DFT results

## CdTl2SiTe4 (space group #121), temperature: 600, bands: hse06, carriers: electrons, doping: 19
r2SCAN's bands fitted to HSE06's (with spin-orbit coupling) results
input bandgap (HSE06+SOC): 0.95 eV

## monoclinic gallium(III) selenide
r2SCANh results
remark: without LO-TO splitting
highest Γ-point phonon frequency: 288 1/cm

## Ga2Cs3Sb3 (space group #189), element: Ga
r2SCAN+rVV10 results
principal component of the electric field gradient at the gallium nucleus: 14.66 10²¹ V/m²
gallium quadrupole asymmetry parameter: 0.00
nuclear quadrupole coupling constant (NQCC) of gallium-69: 60.63 MHz
⁶⁹Ga NQR frequency: 30.31 MHz

## TaNb2N4 (space group P4/mmm)
DFT (PBEsol) results
magnetization M: 0.00 μB per atom

## Sr2PtAs2 (space group Cmc21), temperature: 300
Boltzmann equation in r2SCAN+rVV10 results
r2SCAN BTE lattice thermal conductivity at 300 K, averaged over x, y and z: 3.00 W/(m·K)
worst-direction phonon thermal conductivity kph at 300 K (Boltzmann transport, r2SCAN): 1.78 W/(m·K)
κL,max/κL,min at 300 K (r2SCAN, BTE): 2.78
mean relative phonon linewidth at 300 K (BTE, r2SCAN): 1.48 %
Wigner coherence term as a fraction of the total lattice thermal conductivity at 300 K (r2SCAN, Boltzmann transport): 3.46 %

## Ta2Ca4O9 (space group #165)
G0W0 with spin-orbit coupling results
calculated bandgap: 6.99 eV

## Hf2CeO6 (space group #162)
DFT (r2SCAN) results
formation enthalpy: -3.64 eV atom⁻¹

## BaRb5CsSi8O20 (space group #1)
DFT (r2SCAN) results
bulk modulus B0: 34 GPa

## SnLi3Sb3Te6Se (space group #146)
DFT (r2SCAN) results
crystallographic density Dx: 5.52 g/cm³
formation energy ΔEcp relative to the most competing phases: 44 meV atom⁻¹
E_coh per atom: 2.77 eV atom⁻¹

## Ta2O5 (space group C2/c)
hybrid DFT (HSE06) results
calculated direct gap Eg^dir: 4.45 eV
crystallographic density Dx: 7.62 g/cm³
formation energy ΔEcp relative to the most competing phases: -124 meV atom⁻¹
measured: Ta2O5 (Amm2): band gap 4.0 eV (powder, diffuse reflectance); Ta2O5 (orthorhombic): density 8 g/cm³

## LaAlO3 (lanthanum aluminate) (space group #74)
hybrid DFT (HSE06) results
calculated direct gap Eg^dir: 5.20 eV
measured: LaAlO3 (perovskite, R-3c): band gap 5.6 eV

## Si2Te3 (silicon telluride) (space group #162)
Eliashberg theory (on r2SCAN's linear response, with PBEsol's spin-orbit correction) results
λ⟨ω²⟩ (r2SCAN, with any SOC correction): 173 meV²
logarithmic average phonon frequency ω_log in r2SCAN, including any spin-orbit correction: 10.3 meV

## ZrHf2ScC3N (space group #160)
DFT (r2SCAN) results
crystallographic density Dx: 9.06 g/cm³
formation energy ΔEcp relative to the most competing phases: 66 meV atom⁻¹
E_coh per atom: 7.53 eV atom⁻¹
density of states at the Fermi level: 0.12 per eV per atom

## BiPSe3 (space group #161)
G0W0@r2SCAN (with r2SCAN's spin-orbit coupling added) results
smallest direct bandgap in single-shot GW (G₀W₀) with spin–orbit effects: 1.05 eV
calculated minimum direct gap minus fundamental gap from G0W0 with spin-orbit coupling: 0.09 eV

## Sc2TiPt6Al3 (space group I4/mmm), (100) surface
DFT (r2SCAN) results
vacuum work function: 4.17 eV

## NO2F (nitryl fluoride) (space group #41), (001) facet
r2SCAN+rVV10 results
remark: perhaps lowered by a distortion
surface formation energy: 0.08 J m-2